Computed values

GGA-PBEsol run on Ir3Rh2 (space group I4/mmm), (110) surface, 3.8 Å film finished: density of states within about 0.2 eV of the Fermi level = 1.924 states/eV per atom
r²SCAN run on monoclinic Ti2CrN3 (space group C2/m), bismuth on the titanium site (site 2 of 3), x_Bi = 12.5% (remark: doubtful) finished: lattice constant a = 13.15 Å, lattice constant b = 3.067 Å, lattice constant c = 6.020 Å, mean distance from the doped site to its 6 nearest neighbours = 2.300 Å, change in volume per atom = 6.482 %
GGA-PBEsol run on Rb2KAt3 (space group P-3m1), (11-20) surface, 10.4 Å film finished: electron affinity = 2.31 eV
GGA-PBEsol run on monoclinic Ge11C (100) surface (space group C2), film thickness 8.1 Å finished: work function = 4.46 eV
r2SCAN+SOC run on orthorhombic ScAsTe (space group Pnma) (remark: doubtful: the gap is so narrow that the bands may be inverted) finished: electron effective mass = 0.18 electron masses
HISS run on rhombohedral Al2B3P4As (11-20) surface (space group R3m), film thickness 5.2 Å (remark: doubtful: the cells may differ in a second way, such as a distortion that only some of them made, so their differences needn't come from the stated change) finished: computed smallest direct gap = 0.546 eV
HSE run on monoclinic In2B2PAs3 (010) surface (space group Cm), film thickness 9.3 Å (remark: doubtful: it includes the strain energy of another functional's geometry) finished: surface energy = 0.24 J/m²
HISS run on CoCl3 (space group P-31m), sheet, 3 layers finished: ionization energy = 8.86 eV
r²SCAN run on MgFe6Ge6 (space group P6/mmm), (10-11) surface, 3.8 Å film finished: density of states within about 0.2 eV of the Fermi level = 0.606 states/eV per atom, spin polarisation near the Fermi level = -11.69 %, largest spin moment on one atom = 2.993 μB
HISS run on cubic LiTaCoAl (110) surface (space group F-43m), film thickness 8.3 Å (remark: doubtful: it includes the strain energy of another functional's geometry) finished: surface energy = 2.53 J/m²
r²SCAN run on body-centered cubic niobium metal finished: volume = 18.0 Å³ per atom; vs experiment: volume = 17.98 Å³/atom (diffraction)
r²SCAN run on Sc4In2AlN7 (space group Imm2), neutral N vacancy (site 2 of 7), 28-atom cell, from the pure elements finished: formation energy = 3.49 eV
GGA-PBEsol run on cubic Ba2UCoS6 (space group Fm-3m) finished: lattice constant a = 9.557 Å
GGA-PBEsol run on tetragonal TaRhNiZn (100) surface (space group I-4m2), film thickness 5.8 Å finished: surface energy = 2.53 J/m²
HISS run on rhombohedral VCo2Si3 (11-20) surface (space group R3m), film thickness 5.6 Å finished: computed band gap = 0.00 eV
GGA-PBEsol run on hexagonal CsC8 (cesium graphite) (space group P6/mmm) finished: computed band gap = 0.00 eV; vs experiment: CsC8 (phase not stated): band gap = 0 eV (a metal, no gap)
r²SCAN run on Ag9Al2Sn (space group P4/mmm) finished: lattice constant a = 4.157 Å, lattice constant c = 12.07 Å
optB88-vdW run on cubic TaW2Mo (space group Fm-3m), neutral tungsten vacancy, 32 atoms per supercell, pure elements as reference (remark: doubtful: it includes the strain energy of another functional's geometry) finished: formation energy = 3.19 eV
r²SCAN run on trigonal Cs2LiCrBr6 (11-20) surface (space group P-3m1), film thickness 11.2 Å finished: surface energy = 0.18 J/m²
N12 run on Ag2GeS2Se (space group Cmc21) (remark: doubtful) finished: hole mass (harmonic mean over directions) = 0.896 m_e
HSE run on orthorhombic Sr2CuO3 (distrontium cuprate) (space group Immm), selenium on the oxygen site (next to 2 Cu), 1 of 15 replaced finished: density of states within about 0.4 eV of the Fermi level = 0.110 states/eV per atom
r²SCAN run on trigonal Rb2YScS4 (space group P-3m1) finished: hole mass (harmonic mean over directions) = 0.680 m_e
PBE0 run on CaGd2O4 (space group Fd-3m) finished: computed widest gap near the Fermi level = 5.912 eV, computed gap between filled and empty levels = 5.912 eV, largest spin moment on one atom = 6.931 μB
LDA run on monoclinic Fe4CoPt (space group P2/m) finished: density of states within about 0.4 eV of the Fermi level = 0.960 states/eV per atom, spin polarisation near the Fermi level = -54.84 %, largest spin moment on one atom = 2.629 μB